Computed values

According to DFT-PBE, trigonal ordered Mg$_{0.5}$Zn$_{0.5}$O (#156) (biaxial ε$_∥$ = +1.5%, (0001) plane) has a computed minimum vertical band gap of 1.702 eV. As measured, Mg0.5Zn0.5O (alloy, P63mc) has a band gap of 4.5 eV (film).
At the CHGNet 0.3.0 (machine-learned potential) level, Li4ClI3 (Cm) (at 0.5 GPa) shows a volume per atom of 29.3 Å3/atom.
At the SevenNet-0 (machine-learned potential) level, monoclinic PdNiGeSi (#6) (biaxial ε$_∥$ = +4.5%, (001) plane) (remark: doubtful: it relaxed to a cell whose proportions differ from the given one's by over 8%) shows a volume per atom of 14.7 Å3/atom.
At the HSE03 level, an ultrathin sheet of antimony tritelluride (biaxial strain ε$_∥$ = +6%) shows a CBM depth below vacuum of 5.12 eV.
According to HSE03, orthorhombic zirconium molybdenum nitride ZrMo$_3$N$_4$ (#65) has a computed electronic band gap of 0.00 eV.
At the DFT-PBE level, rhombohedral cesium gallium vanadium chloride Cs$_4$GaVCl$_{12}$ (#166) (remark: doubtful: it includes the strain energy of another functional's geometry) shows a formation energy of -1.53 eV/atom.
According to DFT (r2SCAN), ZrOs2 (P63/mmc) (+2.4% biaxial strain in the (0001) plane, other dimensions held) has a mean nearest-neighbour distance of 2.751 Å, a shortest Zr–neighbor distance in the first coordination shell of 3.090 Å and a longest Zr–X distance (X = first-shell neighbor) of 3.279 Å.
At the rigid-ion Morse (force field) level, rhombohedral magnesium metastannate (#148) (ordered R-3 structure with 38% unlike-atom pairs) shows a ΔE relative to the R-3 ordered structure (25% unlike pairs) of 64.32 meV/atom.
According to HSE06@PBE, wurtzite AlSb (P63mc) (-2.4% biaxial strain in the (11-20) plane) has a computed electronic band gap of 1.23 eV. As measured, unstrained AlSb (F-43m) has a band gap of 1.65 eV (indirect).
According to DFT (LDA), tetragonal strontium titanium oxide (#140) has a static dielectric constant of 312.0. When it is measured, the static permittivity is 20000 (tetragonal perovskite, 4 K, low-temperature saturation value, quantum paraelectric).
According to PBEsol+D3, an ultrathin sheet of gallium monosulfide has a CBM depth below vacuum of 3.73 eV.
At the PBE+D3(BJ) level, rutile SnO2 (P42/mnm) (at 8 GPa) shows a volume per atom of 11.9 Å3/atom. When SnO2 (P42/mnm) at ambient pressure is measured, the volume is 11.91 Å³/atom (diffraction).
According to DFT-PBE, orthorhombic GeSb$_2$Se$_2$Te$_2$ (#44) has an a-axis lattice constant of 5.832 Å, a cell length b of 6.063 Å, a unit-cell parameter c of 12.12 Å, a ρ$_{calc}$ of 5.654 g/cc and a mean nearest-neighbour distance of 2.722 Å.
According to PBE+D3(BJ), hexagonal cadmium zinc telluride CdZn$_2$Te$_3$ (#186) has a hole effective mass m$_h$* harmonically averaged over directions of 0.227 m0.
At the DFT-PBEsol level, rhombohedral ordered InGa$_{0.5}$Al$_{0.5}$O$_3$ (#146) (biaxial ε$_∥$ = -4.5%, (0001) plane) shows a volume per atom of 10.1 Å3/atom.
At the PBE+D3(BJ) level, MoReSe4 (P-6m2) shows an a-axis lattice constant of 3.262 Å, a unit-cell parameter c of 12.64 Å, a ρ$_{calc}$ of 8.528 g/cc and a mean nearest-neighbour distance of 2.527 Å.
At the MACE-MPA-0 (machine-learned potential) level, monoclinic CdGeSi₂O₇ (C2) shows a shear modulus (VRH average) of 55.82 GPa and a Young's modulus (Voigt–Reuss–Hill average) of 149.8 GPa.
According to rSCAN, ScAl3O6 (Pm) (on the lattice of GaAl3O6) has a hole effective mass m$_h$* harmonically averaged over directions of 0.864 m0.
According to DFT-PBE, orthorhombic ordered W$_{0.75}$Mo$_{0.25}$C (#38) (+1.5% axial strain in the [100] direction) has an electronic DOS in a window of about ±0.2 eV centered on the Fermi energy of 0.170 states/eV per atom, a total energy per atom referenced to zero strain of 3.962 meV/atom and a uniaxial stress (+ tensile, − compressive) of 8.630 GPa.
According to rVV10, bcc elemental iron has a volume per atom of 11.4 Å3/atom. In experiments on it, the volume is 11.64 Å³/atom (10 K, diffraction).
At the DFT (r2SCAN) level, Mn6AgNi (P4/mmm) (remark: doubtful) shows an electronic DOS in a window of about ±0.2 eV centered on the Fermi energy of 0.631 states/eV per atom, a spin polarization around the Fermi energy of -16.39 % and a largest atomic spin magnetic moment of 3.368 μB.
At the hybrid DFT (HSE06) level, NaLi3H8N4 (C2) shows a computed minimum vertical band gap of 4.282 eV.
At the DFT-PBEsol level, monoclinic vanadium tantalum niobium carbide VTaNbC$_3$ (#12) (ordered C2/m structure with 67% unlike-atom pairs) shows a volume per atom of 10.3 Å3/atom.
At the DFT-PBE level, ferroelectric orthorhombic hafnium dioxide shows a computed minimum vertical band gap of 4.679 eV. Measurements on HfO2 (monoclinic, P21/c) find a smallest direct gap of 5.61 eV (powder, 300 K, diffuse reflectance).
At the DFT-PBEsol level, monoclinic Ti$_2$SiN$_4$ (#9) shows a formation energy of -1.25 eV/atom.
According to PET-OMAD-S (machine-learned potential), an ultrathin sheet of zirconium(IV) selenide has an in-plane ⟨Y$_{2D}$⟩ of 59.59 N/m.
At the DFT-PBEsol level, C36 TiCo$_2$ (+2% axial strain in the [0001] direction) shows an a-axis lattice constant of 4.618 Å, a unit-cell parameter c of 15.41 Å, a ρ$_{calc}$ of 7.734 g/cc, a mean nearest-neighbour distance of 2.436 Å, a shortest Ti–neighbor distance in the first coordination shell of 2.701 Å and a longest Ti–X distance (X = first-shell neighbor) of 2.885 Å. Experimentally, unstrained TiCo2 (C36, P63/mmc) has a = 4.72, c = 15.39 Å (Co-rich).
According to DFT-PBEsol, monoclinic AlBN$_2$ (#8) (biaxial ε$_∥$ = -1.6%, (100) plane) has a total energy per atom referenced to zero strain of 7.943 meV/atom and a direction-averaged in-plane stress σ$_{ip}$ (positive for tension) of -8.657 GPa.
At the DFT (r2SCAN) level, orthorhombic ZnSiN2 (Pna21) (at 10 GPa) shows an average electron effective mass of 0.36 m0.
At the DFT (LDA) level, Sn2OF2 (C2/m) (+1% biaxial strain in the (001) plane, other dimensions held) shows an average electron effective mass of 0.61 m0.
At the BLYP level, trigonal magnesium zinc oxide Mg$_2$ZnO$_3$ (#164) (biaxial ε$_∥$ = +2%, (0001) plane) shows an average electron effective mass of 0.32 m0.
According to DFT-PBEsol, rhombohedral ordered LiTa$_{0.5}$Nb$_{0.5}$O$_3$ (#146) (remark: doubtful) has a hole effective mass m$_h$* harmonically averaged over directions of 2.121 m0.